r²SCAN+rVV10 gives ScPt₂Si (Cmcm, orthorhombic) a bandwidth of hyperbolic dispersion of 0.08 eV, a chroma in the L*a*b* color space of 3, a L* value of 76, an a* (redness/greenness) of 0.00, a b* of -3 and a lowest principal plasma energy of 2.91 eV.
r2SCAN meta-GGA gives KSCN (Cm, monoclinic) a volume of 24.7 Å³/atom. In the lab, KSCN (Pbcm) shows a volume of 20.93 Å³/atom (diffraction).